In experiments on Al1.5Ga0.5O3 (alloy, R-3c), the band gap is 7.88 eV (film, XPS energy-loss onset). At the HSEsol level, monoclinic ordered Al₁.₅Ga₀.₅O₃ [Cm] shows a calculated width of the largest electronic gap close to E_F of 5.747 eV and a calculated electronic gap between occupied and empty levels of 5.747 eV.
At the HSEsol level, trigonal AlGa₅N₆ [P31m] shows a calculated width of the largest electronic gap close to E_F of 3.325 eV and a calculated electronic gap between occupied and empty levels of 3.325 eV.